C5H9N2O4P (P21): theory against experiment

Volume: expt.: 9.61 Å³/atom (120 K, diffraction) | calculated: r2SCAN+rVV10 9.28 Å³/atom